Simulation summary

Within HSE06, AuBa2S2Br (#166) is found to have a volume of 38.2 Å³/atom. Experiment gives CsCuO (Ama2) a volume of 25.60 Å³/atom (diffraction). Within PET-OMAD-S (machine-learned potential), CsCuO (I4/mmm) is found to have a volume of 23.7 Å³/atom. AuPtS2 (#10) was studied in r2SCAN, where its volume equals 19.6 Å³/atom. Within r²SCAN+D3(BJ), SnHf3Se3Te5 (#156) (under 3 GPa pressure) is found to have a volume of 26.7 Å³/atom. Ti3HfN2 (#99) was studied in PBEsol, where its volume equals 12.8 Å³/atom. Within r2SCAN, MnLaGe (#59) (90-degree spiral spin configuration) (remark: doubtful) is found to have a volume of 22.9 Å³/atom. Within r²SCAN+D3(BJ), GeC (P3m1) is found to have a volume of 11.8 Å³/atom. VTaMoMn (P42/mmc) was studied in PBEsol, where its volume equals 14.1 Å³/atom. Within r2SCAN, FeNb4Zr2As2 (#38) is found to have a volume of 17.4 Å³/atom. Within r2SCAN, Bi8AgCu3Pt4 (#164) is found to have a volume of 22.9 Å³/atom. Within r2SCAN, Bi2CoBa (#63) (NSP calculation) is found to have a volume of 28.5 Å³/atom. In experiments on C18H10Cl2O2S2 (P-1) at ambient pressure, the volume is 11.20 Å³/atom (130 K, diffraction). Within PET-MAD-S 1.6+D3(BJ) (machine-learned potential), C18H10Cl2O2S2 (P-1) (at 8 GPa) is found to have a volume of 8.6 Å³/atom. When C17H13F3O5S (P-1) at ambient pressure is measured, the volume is 10.85 Å³/atom (273 K, diffraction). Within r²SCAN+D3(BJ), C17H13F3O5S (#2) (under 0.5 GPa pressure) is found to have a volume of 9.7 Å³/atom. AgPtO2 (#10) was studied in PBE0, where its volume equals 13.6 Å³/atom. Within PBEsol+D3(BJ), GaKGeO4 (#82) is found to have a volume of 15.2 Å³/atom. Within r2SCAN, Ti5Ni4Pt (P4/mmm) is found to have a volume of 13.7 Å³/atom. RhCsS2 (#160) was studied in HSE06, where its volume equals 22.3 Å³/atom. Within PET-OMat-S (machine-learned potential), Al5P4Sb (#160) is found to have a volume of 22.5 Å³/atom. WMnMg2O6 (#14) (↑↓↑↓ spin stacking of (001) planes) was studied in PBEsol, where its volume equals 10.4 Å³/atom. Ga2TeS (#123) was studied in optB88-vdW, where its volume equals 22.6 Å³/atom. Within r²SCAN+rVV10, NiN4H6O4 (#12) (under 4 GPa pressure) is found to have a volume of 7.5 Å³/atom. Mn4TiTaB2 (#38) was studied in r2SCAN (remark: doubtful), where its volume equals 11.6 Å³/atom. Measurements on unstrained BaP2O4H4 (Ccce) find a volume of 13.64 Å³/atom (296 K, diffraction). Within rev-vdW-DF2, BaP2O4H4 (#68) (ε_[001] = -1%, uniaxial) is found to have a volume of 13.2 Å³/atom. Within OFR2, vanadium disulfide (#136) is found to have a volume of 17.0 Å³/atom. Within rVV10, C2H8MnN2O4Te2 (#14) (under 8 GPa pressure) is found to have a volume of 10.8 Å³/atom. Experimentally, unstrained BaNiO3 (P63mc) has a volume of 13.20 Å³/atom (diffraction). barium nickelate (#186) (under biaxial strain of +1.5% in the (0001) plane) was studied in PET-MAD-S 1.6 (machine-learned potential) (remark: doubtful), where its volume equals 13.6 Å³/atom. Within Stillinger-Weber (force field), Zn3S2Se (#160) is found to have a volume of 20.9 Å³/atom. Within HSE06, Al4SnRhSc (#123) (under biaxial strain of -1% in the (100) plane) is found to have a volume of 17.6 Å³/atom. Bi8Te3 (#166) (ε_[0001] = -3%, uniaxial) was studied in SCAN+rVV10, where its volume equals 33.6 Å³/atom. Nb4P5 (#87) was studied in r2SCAN, where its volume equals 17.1 Å³/atom. Ru4PtNi (Pm) (Pm order) was studied in r2SCAN, where its volume equals 13.4 Å³/atom. Within r2SCAN, Sn3Ge2Si7 (#156) (under biaxial strain of +1% in the (11-20) plane) is found to have a volume of 24.4 Å³/atom.